Computed values

[MACE-MPA-0 (machine-learned potential)] W6Mo3Cr3C7N5 (P1), -0.5% biaxial strain in the (001) plane: atomic volume = 9.8 A^3/atom
[BLYP] LaAlH6 (R-3m): atomic volume = 10.0 A^3/atom
[DFT (LDA)] AgInSe2 (Ama2): theoretical band gap = 0.00 eV; vs measured: AgInSe2 (chalcopyrite, I-42d): band gap = 1.24 eV (300 K)
[DFT (LDA)] Pb2Mg2SSe3 (P4mm), biaxial ε∥ = +3%, (110) plane: atomic volume = 24.7 A^3/atom
[WC] NbW2B6 (R-3m): theoretical band gap = 0.00 eV
[EAM (force field)] PtTi (R-3m): energy difference ΔE with respect to the P213 phase = -94.15 meV atom⁻¹
[hybrid DFT (HSE06)] FePdAl2 (P4/mmm): density of states within about 0.2 eV of the Fermi energy = 0.170 states/eV per atom, avg. Fermi velocity vF = 7.720 10⁵ m/s, VRH shear modulus G = 107.4 GPa, isotropic Young's modulus in the Voigt–Reuss–Hill (VRH) scheme = 270.0 GPa, C11 = 303.1 GPa, C12 = 145.2 GPa
[DFT (LDA)] W3B4 (Immm): density of states within about 0.2 eV of the Fermi energy = 0.380 states/eV per atom
[DFT (PBEsol)] Pb2ScBiO6 (R-3): formation enthalpy = -1.70 eV atom⁻¹
[DFT (PBEsol)] SrLaPt2P2 (P-3m1), +1% biaxial strain in the (0001) plane: atomic volume = 21.4 A^3/atom
[DFT (PBEsol)] BaPbSn2O6 (Amm2), -1% biaxial strain in the (001) plane: theoretical min. direct gap = 1.370 eV
[PBEsol+DMFT] MnPt7 (Cmmm): largest screened d-shell local moment in the paramagnetic phase = 3.913 μB, maximum short-time (τ = 0) d-shell moment = 4.027 μB
[PET-OMat-S+D3(BJ) (machine-learned potential)] C2N2S3 (Pnma), at 8 GPa: atomic volume = 14.1 A^3/atom; vs measured: C2N2S3 (Pnma) at ambient pressure: volume = 20.20 Å³/atom (diffraction)
[optPBE-vdW] Au2RuBr6 (R-3): formation enthalpy = -0.36 eV atom⁻¹
[EV93] W3SSe5 (Cm) (remark: doubtful): CBM effective mass = 0.57 m₀
[r2SCAN+D3(BJ)] C8H6Se2 (P21/c), P = 3 GPa: maximum first-shell bond length around carbon = 1.425 Å, relative change in volume ΔV/V0 = -14.12 %